{"compound": "Cs3AsF6", "space_group": "Fm-3m", "method": "SCAN+rVV10", "cell volume per atom [A^3/atom]": 22.1}
{"compound": "Ba5SrLa2In8", "space_group": "I4/mmm", "system": "-1% biaxial strain in the (100) plane", "method": "PET-OMat-S (machine-learned potential)", "cell volume per atom [A^3/atom]": 35.9}
{"compound": "orthorhombic RhAlCu2", "space_group": "No. 25", "system": "biaxial ε_∥ = -3%, (001) plane", "method": "vdW-DF3-opt1", "N(E) within ~0.2 eV of E_F [states/eV per atom]": 0.404}
{"compound": "Ca3TiAl2O9", "space_group": "P-3m1", "method": "GAM", "heat of formation [eV/atom]": -2.30}
{"compound": "trigonal VSn2PtS8", "space_group": "No. 164", "system": "constrained to the VSn2PtSe8 lattice", "method": "r2SCAN+rVV10", "average nearest-neighbor distance [Å]": 2.524, "S-site bond length averaged over the 3 nearest neighbours [Å]": 2.524}
{"compound": "cubic TiTaFePt", "space_group": "No. 216", "method": "r2SCAN+rVV10", "magnetic moment [μ_B/atom]": 0.34}
{"compound": "orthorhombic MnV2B4", "space_group": "No. 71", "method": "PBEsol", "magnetic moment [μ_B/atom]": 0.22}
{"compound": "monoclinic Cu2HgPbSeTe3", "space_group": "No. 8", "method": "rSCAN", "N(E) within ~0.2 eV of E_F [states/eV per atom]": 0.241}
{"compound": "hexagonal ZrNbMo2S8", "space_group": "No. 187", "method": "LDA", "N(E) within ~0.4 eV of E_F [states/eV per atom]": 0.319}
{"compound": "CaK2I4", "space_group": "C2/m", "system": "on the lattice of CaTl2I4", "method": "HSEsol", "calculated E_gap [eV]": 4.51}
{"compound": "tetragonal Sc4BiSe3", "space_group": "No. 139", "method": "BEEF-vdW", "heat of formation [eV/atom]": -1.26}
{"compound": "MnGaSn", "space_group": "I4/mmm", "system": "spins ferromagnetic", "method": "PBEsol", "cell volume per atom [A^3/atom]": 16.9}
{"compound": "tetragonal RbGaHf2O6", "space_group": "No. 123", "system": "under 5 GPa", "method": "r2SCAN", "relative volume variation [%]": -2.900}
{"compound": "AgAlO2", "space_group": "Pna21", "system": "-1% biaxial strain in the (001) plane", "method": "PET-MAD-S 1.6+D3(BJ) (machine-learned potential)", "E_strain [meV/atom]": 0.883, "average in-plane stress (tensile positive) [GPa]": -1.015}
{"compound": "tetragonal NpAsTe", "space_group": "No. 129", "system": "+3% [001] uniaxial strain, lateral dimensions fixed", "method": "r2SCAN+SOC", "N(E) within ~0.2 eV of E_F [states/eV per atom]": 0.937, "largest local spin magnetic moment μ_spin [μ_B]": 3.484, "max. abs. orbital moment on a single atom [μ_B]": 2.113}
{"compound": "15R-SiC", "space_group": "R3m", "system": "+1.6% uniaxial strain along [1-100]", "method": "GFN1-xTB (tight binding)", "cell volume per atom [A^3/atom]": 11.4, "experimental value": "unstrained SiC (P3m1): volume = 10.33 Å³/atom (diffraction)"}
{"compound": "cubic Au2CuSn", "space_group": "No. 225", "method": "r2SCAN+rVV10", "N(E) within ~0.2 eV of E_F [states/eV per atom]": 0.257, "mean magnitude of the group velocity on the Fermi surface [10⁵ m/s]": 9.732}
{"compound": "orthorhombic CH4N2Se", "space_group": "No. 18", "system": "under 2 GPa", "method": "r2SCAN+D3(BJ)", "electron effective mass [m0]": 1.14}
{"compound": "Ge3Si2C", "space_group": "Cm", "method": "PET-OMAD-S (machine-learned potential)", "lowest q = 0 optical phonon frequency ν_opt (minus sign if imaginary) [cm^-1]": 86.85}
{"compound": "orthorhombic TaRh", "space_group": "No. 62", "method": "PET-MAD-S 1.6 (machine-learned potential)", "cell volume per atom [A^3/atom]": 15.8}
{"compound": "hexagonal Hf4AlC3", "space_group": "No. 194", "system": "biaxial ε_∥ = -1%, (11-20) plane", "method": "r2SCAN", "calculated E_gap [eV]": 0.00}
{"compound": "rhombohedral Ti7In4", "space_group": "No. 166", "system": "+1% [0001] uniaxial strain, lateral dimensions fixed", "method": "PBEsol", "remark": "doubtful", "magnetic moment [μ_B/atom]": 0.10}
{"compound": "tetragonal Ba2ZnAg3Sn4", "space_group": "No. 115", "system": "constrained to the Ba2MgAg3Sn4 lattice", "method": "BEEF-vdW", "N(E) within ~0.2 eV of E_F [states/eV per atom]": 0.468}
{"compound": "Pd3Te8", "space_group": "R-3", "method": "WC", "N(E) within ~0.4 eV of E_F [states/eV per atom]": 0.533}
{"compound": "hcp aluminum", "system": "uniaxial [0001] strain of -0.8%", "method": "r2SCAN", "N(E) within ~0.2 eV of E_F [states/eV per atom]": 0.390, "mean magnitude of the group velocity on the Fermi surface [10⁵ m/s]": 14.96}
{"compound": "tetragonal Sr5Ba", "space_group": "No. 123", "method": "r2SCAN-L", "N(E) within ~0.2 eV of E_F [states/eV per atom]": 1.449}
{"compound": "monoclinic Fe4Pt3Co", "space_group": "No. 12", "method": "HISS", "N(E) within ~0.2 eV of E_F [states/eV per atom]": 0.191, "electron spin polarization in an energy window around E_F [%]": -6.83, "largest local spin magnetic moment μ_spin [μ_B]": 3.387}
{"compound": "rhombohedral BaCa2Cu2Ga2", "space_group": "No. 166", "method": "PET-OMat-S (machine-learned potential)", "elastic modulus C44 [GPa]": 15.99, "Hill-averaged Poisson ratio": 0.298, "v_L (polycrystal) [km/s]": 3.496, "transverse wave speed c_T in a polycrystalline solid [km/s]": 1.876, "Θ_D (elastic) [K]": 208.9}
{"compound": "rhombohedral SrFeBi2O6", "space_group": "No. 146", "system": "+3% [0001] uniaxial strain, lateral dimensions fixed", "method": "HSE06", "calculated E_gap [eV]": 0.31}
{"compound": "TiBr2Cl", "space_group": "Amm2", "system": "-1% biaxial strain in the (100) plane", "method": "LDA", "calculated lowest direct band-gap energy E_dir [eV]": 0.196}
{"compound": "orthorhombic TiRhPtCu", "space_group": "No. 47", "system": "under 6 GPa", "method": "LDA+SOC", "calculated E_gap [eV]": 0.00}
{"compound": "rhombohedral InGaCuO4", "space_group": "No. 160", "method": "r2SCAN-L", "N(E) within ~0.2 eV of E_F [states/eV per atom]": 0.263, "electron spin polarization in an energy window around E_F [%]": -96.41, "largest local spin magnetic moment μ_spin [μ_B]": 0.641}